DFT results

Formula & Symmetry & System & Functional & Volume [Å³ per atom] & experiment \\
\hline
cubic Cs2RbAsF6 & Fm-3m & +2.4% isotropic strain within the (110) plane & DFT-PBEsol & 21.2 & - \\
monoclinic C6H7N3OS & P21/c & at 2 GPa & r²SCAN+D3(BJ) & 9.2 & C6H7N3OS (P21/c) at ambient pressure: volume 10.95 Å³/atom (293 K, diffraction) \\
Be4FeSi & F-43m & - & AM05 & 8.2 & - \\
Ba2PtFeZn6 & Fm-3m & at 2 GPa & DFT-r2SCAN & 21.6 & - \\